Task: estimate the MS1 result for AsP [P21/m].
Answer: calculated bandgap energy 0.00 eV
Experimentally, AsP (alloy, Cmce) has a band gap of 0.23 eV (FTIR absorption).

Q: What does DFT-PBEsol give for a neutral Ga vacancy (site 2 of 3) in Ga5AlN6 [C222] (24-atom cell) (remark: doubtful: the moment doesn't fit the electron count, so bands are partly filled on this k-mesh)?
A: The M_tot per cell is 0.542 Bohr magnetons and the max. atomic spin moment ms is 0.124 Bohr magnetons.